Computed values

1. MoReS2Se2 [P3m1]: LDA (VWN) density of states within about 0.2 eV of the Fermi level 0.468 states/eV per atom
2. Sc3GaO6 [No. 146], +2% biaxial strain in the (0001) plane: PET-OMAD-S (machine-learned potential) energy relative to the unstrained cell 10.06 meV/atom, mean in-plane stress, positive in tension 7.144 GPa
3. TaPb2ScO6 [No. 38]: PBE (remark: doubtful) electron effective mass 0.36 electron masses
4. LaTeCl [No. 129], -3.6% uniaxial strain along [110], other dimensions held: PBEsol (remark: without LO-TO splitting) highest zone-center phonon 271 cm⁻¹
5. ordered PbSi0.5Ge1.5 [No. 156]: PET-OMat-S (machine-learned potential) elastic constant C44 21.10 GPa, Poisson's ratio (Hill average) 0.273, longitudinal speed of sound in a polycrystal 3.447 km/s, transverse speed of sound in a polycrystal 1.927 km/s, elastic Debye temperature 206.9 K
6. fcc titanium: RPBE bulk modulus 104 GPa; vs lab value: Ti (α, P63/mmc): bulk modulus = 108.4 GPa
7. ReVS4, atomically thin sheet, -1% biaxial strain in its plane: PBEsol (remark: doubtful) hole mass (harmonic mean over directions) 1.561 m_e
8. Cs2AgYCl6 [Fm-3m]: PBEsol (remark: without LO-TO splitting) highest zone-center phonon 295 cm⁻¹
9. ordered AlP0.5Sb0.5 [No. 160], at 2 GPa: PBE+D3(BJ) hole mass (harmonic mean over directions) 0.236 m_e
10. RhMn3N [No. 221], at 3 GPa: r²SCAN (remark: without LO-TO splitting) highest zone-center phonon 598 cm⁻¹
11. 6H-zinc sulphide [No. 186], +1.6% biaxial strain in the (0001) plane: PET-OMat-S (machine-learned potential) volume 21 Å³ per atom; vs lab value: unstrained ZnS (16-layer polytype, P63mc): volume = 19.78 Å³/atom (diffraction)
12. ordered Sc0.5In0.5N [No. 129]: WC hole mass (harmonic mean over directions) 0.494 m_e